First-principles data

At the DFT (PBEsol) level, TaScN2 in P63/mmc shows a density of states within about 0.4 eV of the Fermi level of 0.045 states/eV per atom.
At the r2SCAN meta-GGA level, Ge8SnSi in Cm shows a density of 5.117 g/cm³, a mean distance to the nearest neighbour of 2.459 Å, a lattice constant a of 13.46 Å, a lattice constant b of 4.054 Å, a lattice constant c of 9.937 Å and a β of the conventional cell of 119.5 °.
According to HSE06 hybrid DFT, the (0 1 0) SnSiGe2 surface in Pmc21 (21.3 Å layer with hydrogen surface passivation) has an electron affinity of 3.7 eV.
At the mBEEF level, a neutral Mg vacancy (VMg) in Ir4ZrMg3 in Im-3m (supercell size: 32 atoms) (remark: doubtful: the average over energy may be far from the value at the Fermi level itself, and can even change the other way) shows a density of states within about 0.4 eV of the Fermi level of 0.501 states/eV per atom.
According to HSE06 hybrid DFT, Be4Cd2Se5S in P1 has a mean electron effective mass of 0.24 electron masses.
According to r2SCAN meta-GGA, the (100) surface of VRu4Ge3 in I4/mmm (10.6 Å film) has a mean distance to the nearest neighbour of 2.512 Å, a distance between the film's outermost nuclei of 9.088 Å and a shortest distance between two atoms of 2.435 Å.
According to HSE06 hybrid DFT, a neutral Ta-on-Rh antisite in TaRu2Rh in P4/mmm (32-atom cell) has a density of states within about 0.4 eV of the Fermi level of 0.694 states/eV per atom.
At the DFT (PBEsol) level, the (101) surface of Ti3IrCo2 in P4/mmm (8.4 Å film) shows a density of states within about 0.2 eV of the Fermi level of 0.958 states/eV per atom, a spin polarisation near the Fermi level of 19.92 % and a largest spin moment on one atom of 1.008 μB.
According to PBEsol+D3(BJ), Sr3STeSe in P2/m (remark: doubtful) has a mean electron effective mass of 0.35 electron masses.
At the DFT-LDA level, a neutral H interstitial in RbMnVBr6 in P312 (27-atom cell, from the pure elements) (remark: doubtful: it includes the strain energy of another functional's geometry) shows a formation energy of 0.7 eV.
At the r2SCAN+rVV10 level, the (0 0 1) perovskite GaLuO3 surface (t_film = 10.3 Å) shows a surface energy of 1.9 J/m².
At the MS-B86bl level, Pb at the Ga position (PbGa) (site 2 of 3) in Ga4Pt3IrLa2 in C222 (1/12 substitution) shows a density of states within about 0.4 eV of the Fermi level of 0.524 states/eV per atom.
According to DFT-LDA, a neutral Cu vacancy (VCu) in Zn2CuPd3 in P4/mmm (24-site supercell, all Δμ = 0 relative to the elemental phases) (remark: doubtful: it includes the strain energy of another functional's geometry) has a formation energy of 1.5 eV.
At the PBEsol+DMFT level, Li substituting for Ge in FeGe2 in I4/mcm (1 in 16) shows a largest lasting moment of a d shell in the paramagnet of 1.060 μB and a largest instantaneous moment of a d shell of 1.954 μB.
At the DFT (PBEsol) level, Na at the Cu position (NaCu) in stannite ZnCu2SiTe4 (1/10 substitution) shows a substitution energy of -0.5 eV.
At the HSE06 hybrid DFT level, a (1 1 1) slab of ceria (CeO2) (t_film = 12.5 Å) shows an ionization potential of 7.2 eV. In experiments on CeO2 (Fm-3m), the ionisation energy is 7.55 eV (film, (111) face, photoelectron spectroscopy).
At the HSE12s level, a (100) film of Sc5SiSe4 (about 9 Å thick ({310} on the underlying cubic axes), with S for the outermost Se) shows a density of states within about 0.2 eV of the Fermi level of 0.390 states/eV per atom.
At the DFT (PBEsol) level, Ni9Co2Rh in P4/mmm shows a lattice constant a of 3.504 Å and a lattice constant c of 10.47 Å.
According to DFT (PBEsol), the (11-20) AlZnPS surface in R3m (t_film = 13.4 Å) has a theoretical smallest direct gap of 1.976 eV.
According to HSE06 hybrid DFT, the (1 1 0) Ta2Mn2O7 surface in C2/m (t_film = 10.5 Å) (remark: not the ground state) has a mean distance to the nearest neighbour of 1.922 Å, a distance between the film's outermost nuclei of 9.414 Å and a shortest distance between two atoms of 1.839 Å.
At the r2SCAN+rVV10 level, Cr at the vanadium position (Cr(V)) in wakefieldite (yttrium orthovanadate) (1/8 substitution) shows a substitution energy of 2.8 eV.
According to DFT-LDA, a sheet of Al2Si2P3Br3 in P31m (3-layer slab) (remark: doubtful) has an electron affinity of 4.3 eV.
According to HSE03, the (11-20) InAuTi4C2 surface in P-6m2 (t_film = 7.7 Å) has a density of states within about 0.2 eV of the Fermi level of 0.540 states/eV per atom.
According to MS0, neutral Pt on the Se site (PtSe) (next to 1 Pt and 2 Ti) in PtTiS2Se2 in Pm (24-site supercell, all Δμ = 0 relative to the elemental phases) (remark: doubtful: it includes the strain energy of another functional's geometry) has a formation energy of 1.7 eV.